Simulation summary

Calculations on AuCu<sub>2</sub>Sn<sub>3</sub> (Cm) (-0.75% (001) biaxial strain) with r2SCAN+D3(BJ) yield a cell volume per atom of 19.6 A^3/atom. Calculations on ordered Si<sub>0.5</sub>Ge<sub>0.5</sub> (Cm) (1.5 GPa) with MACE-MPA-0 (machine-learned potential) yield a cell volume per atom of 21.3 A^3/atom. Calculations on WSeTe (P63mc) (-2.25% biaxial strain in the (0001) plane) with LDA yield a cell volume per atom of 21.1 A^3/atom. With PBE+D3, we obtain for Se (P3<sub>1</sub>21) (uniaxial strain ε = -1% along [0001]) a cell volume per atom of 25.9 A^3/atom. Experiment gives unstrained Se (P3121) a volume of 26.10 Å³/atom (diffraction). With PBE+U, we obtain for Sb<sub>2</sub>Cr<sub>2</sub>O<sub>7</sub> (Fd-3m) a cell volume per atom of 12.3 A^3/atom. With PBE, we obtain for In2TiMoO6 (P4/mmm) a cell volume per atom of 12.5 A^3/atom. With PBEsol, we obtain for In<sub>3</sub>Ga<sub>2</sub>AlSb<sub>6</sub> (P3m1) (ordering with P3m1 symmetry, 25% of pairs unlike) a cell volume per atom of 31.7 A^3/atom. With LAK, we obtain for Pd (Fm-3m) a cell volume per atom of 16.4 A^3/atom. Experimentally, it has a volume of 14.75 Å³/atom (diffraction). With PET-OMat-S (machine-learned potential), we obtain for TaNbCN (P-6) (uniaxial strain ε = -1% along [0001]) a cell volume per atom of 11.9 A^3/atom. With PBEsol, we obtain for 2H-Ge a cell volume per atom of 23.0 A^3/atom. In experiments on Ge (Fd-3m), the volume is 22.63 Å³/atom (298 K, diffraction). With MACE-MPA-0 (machine-learned potential), we obtain for Sn<sub>6</sub>CO (P312) (remark: doubtful: it relaxed to a cell whose proportions differ from the given one's by over 8%) a cell volume per atom of 21.8 A^3/atom. Calculations on Mg<sub>2</sub>LaTe<sub>3</sub>F (P-6m2) (+2.4% (0001) biaxial strain) with PBEsol yield a cell volume per atom of 25.5 A^3/atom. Calculations on rocksalt HfC with PBE yield a cell volume per atom of 12.5 A^3/atom. With PBEsol, we obtain for ScAl<sub>2</sub>N<sub>3</sub> (Cm) a cell volume per atom of 11.4 A^3/atom. With optB88-vdW, we obtain for ordered In<sub>0.5</sub>Ga<sub>0.5</sub>P<sub>0.5</sub>Sb<sub>0.5</sub> (R3m) a cell volume per atom of 28.5 A^3/atom. Calculations on Cu (Fm-3m) with SevenNet-0 (machine-learned potential) yield a cell volume per atom of 11.8 A^3/atom. Experimentally, it has a volume of 11.49 Å³/atom (180 K, diffraction).